## tetragonal AlSb [#119]
PET-OMat-S (machine-learned potential) results
energy relative to the wurtzite structure: 233.6 meV/atom

## trigonal Ga2SeS [#156], (0001) in-plane biaxial strain of -4.5%
HSE06@PBE results
computed band gap: 2.19 eV

## cubic Laves phase SrPd2 [Fd-3m]
r2SCAN results
density of states within about 0.2 eV of the Fermi level: 0.381 states/eV per atom

## rhombohedral Hg3Zn2Se2Te3 [#160]
PBE results
formation energy: -0.30 eV per atom

## LaGe2SbTe5 [P3m1]
PET-MAD-S 1.6 (machine-learned potential) results
remark: doubtful: it includes the strain energy of another functional's geometry
formation energy: -0.52 eV per atom

## Sn4S7Se [R3m]
AM05 results
mean electron effective mass: 0.42 electron masses

## wurtzite SiC, under an applied pressure of 10 GPa
optB88-vdW results
volume: 10.3 Å³ per atom
observed: SiC (P63mc) at ambient pressure: volume = 10.34 Å³/atom (diffraction)

## tetragonal CoIrSi4 [#123]
optB88-vdW results
formation energy: -0.37 eV per atom

## rhombohedral Sn3Ge3N8 [#166]
MS2 results
mean electron effective mass: 0.13 electron masses

## Pd2Cu2InSnBi2 [P3m1], +1.12% shear strain between [1-100] and [0001]
LDA results
density of states within about 0.2 eV of the Fermi level: 0.347 states/eV per atom
energy relative to the unstrained cell: 0.424 meV/atom
shear stress: 0.606 GPa

## tetragonal KCuNbN2 [#115], (100) in-plane biaxial strain of +1.6%
PET-MAD-S 1.6 (machine-learned potential) results
energy relative to the unstrained cell: 1.385 meV/atom
mean in-plane stress, positive in tension: 0.938 GPa

## orthorhombic CuCdPI [#25], under an applied pressure of 1 GPa
PBEsol results
volume: 24.9 Å³ per atom

## hexagonal Rh5B4 [#194], -0.5% axial strain in the [11-20] direction
PET-OMAD-S (machine-learned potential) results
volume: 10.6 Å³ per atom
observed: unstrained Rh5B4 (P63/mmc): volume = 10.72 Å³/atom (diffraction)

## Sn3PbS2Se2, 2D sheet, biaxial strain ε∥ = +0.75%
PBEsol results
computed smallest direct gap: 1.132 eV

## SiGe [R3m]
PET-MAD-S 1.6 (machine-learned potential) results
lowest optical phonon at the zone centre (negative if imaginary): 98.74 cm⁻¹

## calcite-type GaBO3 [R-3c], -1.5% uniaxial strain along [1-100], other dimensions held
HSE06@PBE results
computed band gap: 6.24 eV

## MgMo4Al [C2/m], -1.2% biaxial strain in the (001) plane
r2SCAN results
longest distance from Mg to its first shell of neighbours: 3.292 Å
strain normal to the (001) plane: 1.140 %

## SnO, 2D sheet, biaxial strain ε∥ = -1.6%
MACE-MPA-0 (machine-learned potential) results
lowest optical phonon at the zone centre (negative if imaginary): 77.55 cm⁻¹

## In5GaSe6, 2D sheet, biaxial strain ε∥ = +4.8%
TPSS results
ionization potential: 5.80 eV

## triclinic H12CuSnN2O6 [#2], (100) in-plane biaxial strain of +1.5%
r²SCAN+D3(BJ) results
longest distance from Sn to its first shell of neighbours: 2.100 Å
strain normal to the (100) plane: -0.689 %

## rhombohedral GaInPSb [#160]
LAK results
volume: 28.7 Å³ per atom

## CdZnF4, 2D sheet
SevenNet-l3i5+D3(BJ) (machine-learned potential) results
mean in-plane Young's modulus of the sheet: 42.82 N/m

## MgHgSe2 [P3m1], -2.25% uniaxial strain along [1-100], other dimensions held
PBEsol results
mean distance to the nearest neighbour: 2.579 Å
shortest distance from Se to its first shell of neighbours: 2.557 Å
longest distance from Se to its first shell of neighbours: 2.640 Å

## cubic Li2AuSn [#216], (111) in-plane biaxial strain of -2.4%
r2SCAN results
volume: 16.4 Å³ per atom
observed: unstrained Li2AuSn (F-43m): volume = 16.68 Å³/atom (diffraction)